Within Stillinger-Weber (force field), HgZn7S6Se2 (P3m1) is found to have a mean atomic volume of 21.2 Å³ per atom. CuAl2Se3I (Cm) (at 2 GPa) was studied in DFT (r2SCAN), where its mean atomic volume equals 24.3 Å³ per atom. In experiments on unstrained SiC (F-43m), the volume is 10.35 Å³/atom (diffraction). Within DFT (PBEsol), 3C-SiC (F-43m) (+4.5% biaxial strain in the (111) plane) is found to have a mean atomic volume of 11.2 Å³ per atom. Experimentally, unstrained SiO2 (P3221) has a volume of 12.58 Å³/atom (298 K, diffraction). Within DFT (r2SCAN), silica (Ibam) (-3.6% [100] uniaxial strain) is found to have a mean atomic volume of 12.5 Å³ per atom. Within SevenNet-l3i5 (machine-learned potential), BeZn3Se2Te2 (Pmm2) is found to have a mean atomic volume of 24.9 Å³ per atom. Within DFT (LDA), Al<sub>2</sub>SeS (R3m) is found to have a mean atomic volume of 18.6 Å³ per atom. BaSrPtSi (R3m) was studied in MACE-MPA-0 (machine-learned potential), where its mean atomic volume equals 34.2 Å³ per atom. Cs2KInBr2Cl2 (P2/m) was studied in PET-OMAD-S (machine-learned potential), where its mean atomic volume equals 37.8 Å³ per atom. NbRuAl (Cmcm) was studied in r²SCAN+SOC, where its mean atomic volume equals 15.8 Å³ per atom. Within DFT (PBEsol), BaYAu<sub>2</sub> (P4/mmm) is found to have a mean atomic volume of 25.9 Å³ per atom. In the lab, MgTe (P63mc) shows a volume of 32.42 Å³/atom (diffraction). Within hybrid DFT (HSE06), zinc-blende magnesium telluride is found to have a mean atomic volume of 33.8 Å³ per atom. Within DFT (PBEsol), wurtzite BeTe (P63mc) is found to have a mean atomic volume of 22.0 Å³ per atom.